{"formula": "Pd (palladium)", "sg": "Fm-3m", "xc": "r2SCAN+rVV10", "C44 [GPa]": 68.47, "polycrystalline Poisson's ratio ν (Hill average)": 0.392, "speed of sound (longitudinal, polycrystalline) [km s⁻¹]": 4.628, "shear sound speed (polycrystalline) [km s⁻¹]": 1.950, "Debye characteristic temperature from elastic data [K]": 267.9, "lab value": "C44 71.1 GPa (single crystal), Poisson's ratio 0.39 (296 K, annealed), longitudinal speed of sound 4.68 km/s (polycrystal), transverse speed of sound 1900 m/s, or 1.9 km/s (fcc), Debye temperature 275 K (fcc, 298 K, calorimetric)"}
{"formula": "RuIr₂NbO₈ (ruthenium iridium niobium oxide)", "sg": "Cmm2", "case": "uniaxial strain ε = +1.6% along [001]", "xc": "DFT (LDA)", "magnetic moment per atom [μ_B/atom]": 0.00}
{"formula": "Cd2InAlO5", "sg": "P63/mmc", "xc": "DFT-PBEsol", "m_e* [m0]": 0.18}
{"formula": "In3GaSe4", "sg": "P3m1", "xc": "PET-MAD-S 1.6+D3(BJ) (machine-learned potential)", "cell volume per atom [Å^3/atom]": 28.1}
{"formula": "Co-Pt-Ni compound Co₂PtNi", "sg": "Pmmm", "xc": "PET-OMat-S (machine-learned potential)", "cell volume per atom [Å^3/atom]": 12.2}
{"formula": "RbAu₃PI", "sg": "P3m1", "xc": "PET-OMat-S (machine-learned potential)", "G_H [GPa]": 5.55, "isotropic Young's modulus in the Voigt–Reuss–Hill (VRH) scheme [GPa]": 13.80, "C11 [GPa]": 24.82, "C12 [GPa]": 9.02, "C13 [GPa]": 5.03, "C33 [GPa]": 7.79}
{"formula": "bcc iron", "xc": "DFT-PBE", "magnetic moment per atom [μ_B/atom]": 2.20, "lab value": "saturation moment per atom 2.2 μB (bcc)"}
{"formula": "Pb2ZrTiO6", "sg": "P4mm", "case": "-2% uniaxial strain along [110]", "xc": "DFT-PBE", "cell volume per atom [Å^3/atom]": 14.5}
{"formula": "ScGaAl₂N₄ (scandium gallium aluminum nitride)", "sg": "Pm", "xc": "PET-OMat-S (machine-learned potential)", "cell volume per atom [Å^3/atom]": 11.9}
{"formula": "TiCrP", "sg": "P-62m", "xc": "DFT-PBE", "heat of formation [eV atom⁻¹]": -0.96}
{"formula": "NaCl-type terbium mononitride", "case": "uniaxial strain ε = +0.8% along [111]", "xc": "DFT-PBE", "magnetic moment per atom [μ_B/atom]": 3.03, "lab value": "unstrained TbN (Fm-3m): saturation moment per atom 3.15 μB (0 K)"}
{"formula": "Mn2RhCoGe2", "sg": "P-6m2", "xc": "DFT-PBEsol", "cell volume per atom [Å^3/atom]": 12.7}
{"formula": "Ir-Co compound IrCo₃", "sg": "Cmc2₁", "case": "(001)-plane biaxial strain: +1.6%, cell clamped out of plane", "xc": "PET-OMat-S (machine-learned potential)", "elastic strain energy [meV per atom]": 7.950, "average in-plane stress (tensile positive) [GPa]": 6.575}
{"formula": "VTaGe₄ (vanadium tantalum germanide)", "sg": "Pmc2₁", "case": "uniaxial strain ε = -1% along [001]", "xc": "DFT-PBEsol", "cell volume per atom [Å^3/atom]": 15.8}
{"formula": "NaAlSi (sodium aluminum silicide)", "sg": "P4/nmm", "case": "uniaxial strain ε = +0.75% along [001]", "xc": "DFT-PBEsol", "remark": "without LO-TO splitting", "highest optical phonon frequency at Γ [cm-1]": 399}
{"formula": "Mg2ZrO4", "sg": "Fd-3m", "xc": "WC", "remark": "without LO-TO splitting", "highest optical phonon frequency at Γ [cm-1]": 759}
{"formula": "Fe5Mo3", "sg": "Im-3m", "case": "+3.6% biaxial strain in the (111) plane", "xc": "DFT-PBE", "electronic density of states near the Fermi level (within about 0.2 eV) [states/eV per atom]": 1.095, "spin polarization around the Fermi energy [%]": 41.20, "largest local magnetic moment (spin contribution) [μ_B]": 2.577, "elastic strain energy [meV per atom]": 34.81, "average in-plane stress (tensile positive) [GPa]": 11.34}
{"formula": "CsRbCu₂Hf₂N₄", "sg": "I-42m", "case": "(001) in-plane biaxial strain of +1%", "xc": "DFT-PBE", "cell volume per atom [Å^3/atom]": 19.7}
{"formula": "Rh2Sb", "sg": "Fm-3m", "xc": "DFT-PBEsol", "heat of formation [eV atom⁻¹]": -0.29}
{"formula": "MgZnF₄ (magnesium zinc fluoride)", "sg": "Cmmm", "xc": "DFT-PBE", "remark": "doubtful", "hole effective mass (harmonic mean over directions) [m0]": 2.886}
{"formula": "CsCaI₂Br", "sg": "Pmmm", "case": "(001) in-plane biaxial strain of +1%", "xc": "HSE06@PBE", "calculated minimum direct band gap [eV]": 4.707}
{"formula": "fcc copper", "xc": "DFT (LDA)", "cell volume per atom [Å^3/atom]": 10.9, "lab value": "volume 11.81 Å³/atom (diffraction)"}
{"formula": "BaSrTi2O6", "sg": "P4/mmm", "case": "+0.5% uniaxial strain along [001]", "xc": "r2SCAN+D3(BJ)", "elastic strain energy [meV per atom]": 0.271, "applied uniaxial stress (σ > 0 for tension) [GPa]": 1.397}
{"formula": "BaSrTa₂O₆ (barium strontium tantalum oxide)", "sg": "Amm2", "case": "8 GPa", "xc": "DFT-PBE", "cell volume per atom [Å^3/atom]": 13.0}
{"formula": "RuCoNiSi₆ (ruthenium cobalt nickel silicide)", "sg": "I4mm", "case": "6 GPa", "xc": "TPSS", "calculated band-gap energy [eV]": 0.00}
{"formula": "CsCaH₃ (cesium calcium hydride)", "sg": "Pm-3m", "case": "(111) in-plane biaxial strain of +1%", "xc": "r2SCAN+D4", "hole effective mass (harmonic mean over directions) [m0]": 0.944, "elastic strain energy [meV per atom]": 0.713, "average in-plane stress (tensile positive) [GPa]": 0.584}
{"formula": "NASICON-type RbSn₂P₃O₁₂", "case": "uniaxial strain ε = +1.6% along [0001]", "xc": "DFT-r2SCAN", "m_e* [m0]": 0.51}
{"formula": "Pb₃Hg₂Te₅ (lead mercury telluride)", "sg": "C2/m", "xc": "DFT-PBEsol", "remark": "doubtful", "electronic density of states near the Fermi level (within about 0.2 eV) [states/eV per atom]": 0.302}
{"formula": "β-gallium(II) selenide", "sg": "P6₃/mmc", "case": "0.5 GPa", "xc": "PBE+D3(BJ)", "calculated minimum direct band gap [eV]": 0.842, "lab value": "GaSe (P63/mmc) at ambient pressure: smallest direct gap 1.97 eV (powder, diffuse reflectance)"}
{"formula": "GdIrSi3", "sg": "I4mm", "xc": "DFT (LDA)", "electronic density of states near the Fermi level (within about 0.2 eV) [states/eV per atom]": 0.333, "spin polarization around the Fermi energy [%]": -19.36, "largest local magnetic moment (spin contribution) [μ_B]": 6.843}
{"formula": "MoSSe", "case": "sheet", "xc": "PET-OMat-S (machine-learned potential)", "average in-plane Young's modulus Y_2D [N/m]": 80.88}
{"formula": "Ga4PAs2Sb", "sg": "Amm2", "case": "on the lattice of In4PAs2Sb", "xc": "DFT-PBE", "avg. NN distance r_NN [angstrom]": 2.629, "average nearest-neighbor distance at the 4-coordinate Ga site [angstrom]": 2.706}